tungsten phosphide W$_9$P (#129)
functional: DFT-PBE
volume: 15.8 Å³/atom

yttrium rhenium silicide YReSi (#62)
functional: DFT (r2SCAN)
volume: 18.5 Å³/atom

CoFe5O8 (F-43m)
functional: r2SCAN+U
volume: 10.9 Å³/atom

thallium aluminum fluoride Tl$_3$Al$_2$F$_9$ (#160)
functional: DFT (r2SCAN)
volume: 15.9 Å³/atom

dicesium chromate (#11)
functional: DFT (r2SCAN)
volume: 24.3 Å³/atom
measured: Cs2CrO4 (Pnma): volume = 20.71 Å³/atom (diffraction)

Rb$_2$Ba$_4$Si$_2$O$_9$ (#87)
functional: DFT (r2SCAN)
volume: 17.9 Å³/atom

iron tungsten oxide Fe$_2$WO$_6$ (#136)
functional: DFT (r2SCAN)
volume: 10.6 Å³/atom
measured: Fe2WO6 (Pbcn): volume = 10.59 Å³/atom (diffraction)

Cm3NiPd2 (Cmcm)
functional: DFT (r2SCAN)
volume: 22.3 Å³/atom

intermetallic Ta$_3$Ni$_4$Bi$_2$ (#139)
functional: DFT (r2SCAN)
volume: 17.8 Å³/atom

europous oxide (#225)
functional: r2SCAN+rVV10
volume: 15.8 Å³/atom
measured: volume = 17.01 Å³/atom (diffraction)

cobalt rhodium telluride CoRh$_2$Te$_4$ (#12)
functional: DFT-PBE
volume: 21.7 Å³/atom

palladium iridium fluoride PdIrF$_8$ (#44)
functional: DFT-PBE
volume: 14.4 Å³/atom

K2PdBi2 (Cmmm)
functional: DFT (r2SCAN)
volume: 33.5 Å³/atom

cobalt(III) oxide hydroxide (#160)
functional: DFT (r2SCAN)
volume: 7.7 Å³/atom
measured: CoO(OH) (P63/mmc): volume = 7.77 Å³/atom (diffraction)

B2O2S (R3)
functional: DFT-PBE
volume: 20.1 Å³/atom

intermetallic MgIrIn$_2$ (#63)
functional: DFT (r2SCAN)
volume: 20.3 Å³/atom